DFT results

Mo
functional: PBEsol
electron-phonon coupling constant λ: 0.431
electron mean free path (EMFP) at 300 K: 12.68 nm
experiment: electron–phonon coupling constant 0.41 (bcc, by McMillan's formula, Coulomb pseudopotential taken as 0.13)

δ-HfN, at p = 3 GPa
functional: r2SCAN
electron-phonon coupling constant λ: 0.938
electron mean free path (EMFP) at 300 K: 4.545 nm

LaIn3 (Pm-3m, No. 221), +4.5% strain along the [110] axis, no transverse cell relaxation
functional: PBEsol
electron-phonon coupling constant λ: 0.488
electron mean free path (EMFP) at 300 K: 7.536 nm
experiment: unstrained LaIn3 (Pm-3m): electron–phonon coupling constant 0.44 (by McMillan's formula, from Tc and heat capacity)

NbTiMo2 (Cmmm), on the lattice of NbWMo2
functional: PBEsol
electron-phonon coupling constant λ: 0.683
electron mean free path (EMFP) at 300 K: 4.852 nm

L12-ordered Au3Cu
functional: r2SCAN
electron-phonon coupling constant λ: 0.231
electron mean free path (EMFP) at 300 K: 23.44 nm

B2 RuAl
functional: r2SCAN
electron-phonon coupling constant λ: 0.389
electron mean free path (EMFP) at 300 K: 8.750 nm

Pt7Li (Fm-3m), on the lattice of Pt7Cu
functional: PBEsol
remark: doubtful
electron-phonon coupling constant λ: 0.420

C15 ScAl2 (Fd-3m)
functional: r2SCAN
electron-phonon coupling constant λ: 0.257
electron mean free path (EMFP) at 300 K: 9.502 nm

beta-brass (ZnCu)
functional: r2SCAN
electron-phonon coupling constant λ: 0.299
electron mean free path (EMFP) at 300 K: 18.53 nm

ordered Nb0.5Ta0.5 (Pm-3m, No. 221), keeping the NbW lattice
functional: PBEsol
electron-phonon coupling constant λ: 1.012
electron mean free path (EMFP) at 300 K: 3.770 nm
experiment: unstrained NbTa (alloy, Im-3m): electron–phonon coupling constant 0.78 (by McMillan's formula, from measured Tc and Debye temperature)

B19 WIr (Pmma)
functional: PBEsol
electron-phonon coupling constant λ: 0.434
electron mean free path (EMFP) at 300 K: 8.445 nm

B2 RuGa, at p = 3 GPa
functional: PBEsol
electron-phonon coupling constant λ: 0.535
electron mean free path (EMFP) at 300 K: 5.934 nm

K (Im-3m), -2.4% biaxial strain in the (110) plane, other dimensions held
functional: PBEsol
electron-phonon coupling constant λ: 0.104
electron mean free path (EMFP) at 300 K: 47.69 nm
experiment: unstrained K (Im-3m): electron–phonon coupling constant 0.11 (point-contact (transport-like) lambda, free-electron model, point-contact spectroscopy)

MoP (P-6m2, No. 187), uniaxial strain ∥ [1-100]: -1.5%
functional: PBEsol
electron-phonon coupling constant λ: 0.269
electron mean free path (EMFP) at 300 K: 11.37 nm

L12 ScGa3 (Pm-3m, No. 221), keeping the ScAl3 lattice
functional: PBEsol
electron-phonon coupling constant λ: 0.590
electron mean free path (EMFP) at 300 K: 7.872 nm
experiment: unstrained ScGa3 (Pm-3m): electron–phonon coupling constant 0.45 (by McMillan's formula, inverted McMillan formula from Tc and the Debye temperature)

LiAl (Fd-3m), on the lattice of LiZn
functional: r2SCAN
electron-phonon coupling constant λ: 0.185
electron mean free path (EMFP) at 300 K: 18.43 nm

Pd, at p = 10 GPa
functional: PBEsol
electron-phonon coupling constant λ: 0.318
electron mean free path (EMFP) at 300 K: 8.607 nm

TiRu (Pm-3m, No. 221), keeping the ZrRu lattice
functional: PBEsol
electron-phonon coupling constant λ: 0.179
electron mean free path (EMFP) at 300 K: 21.20 nm

TaMo (Pm-3m, No. 221), keeping the WMo lattice
functional: r2SCAN
electron-phonon coupling constant λ: 0.254
electron mean free path (EMFP) at 300 K: 18.44 nm

TaWNb2 (Fm-3m, No. 225), keeping the TaWMo2 lattice
functional: PBEsol
electron-phonon coupling constant λ: 0.564
electron mean free path (EMFP) at 300 K: 7.384 nm

CsCl-type MgRh (Pm-3m, No. 221)
functional: r2SCAN
electron-phonon coupling constant λ: 0.193
electron mean free path (EMFP) at 300 K: 18.01 nm

ZrWAlC (P-6m2, No. 187)
functional: PBEsol
remark: doubtful: the k-mesh, or the interpolation on it, may be too coarse
electron-phonon coupling constant λ: 0.745

CrB-type VB
functional: PBEsol
electron-phonon coupling constant λ: 0.186
electron mean free path (EMFP) at 300 K: 15.37 nm

C15 Laves phase TaV2, at p = 2 GPa
functional: PBEsol
electron-phonon coupling constant λ: 0.850
electron mean free path (EMFP) at 300 K: 1.662 nm

B2 MgAg (Pm-3m), at 10 GPa
functional: r2SCAN
electron-phonon coupling constant λ: 0.177
electron mean free path (EMFP) at 300 K: 33.47 nm

L12 ScAl3 (Pm-3m, No. 221)
functional: r2SCAN
electron-phonon coupling constant λ: 0.201
electron mean free path (EMFP) at 300 K: 22.67 nm

body-centered cubic V
functional: r2SCAN
remark: doubtful
electron-phonon coupling constant λ: 2.122
electron mean free path (EMFP) at 300 K: 1.254 nm
experiment: electron–phonon coupling constant 0.6 (empirical, from tunnelling or Tc measurements)

fluorite-type CuAl2 (Fm-3m, No. 225)
functional: PBEsol
electron-phonon coupling constant λ: 0.253
electron mean free path (EMFP) at 300 K: 24.71 nm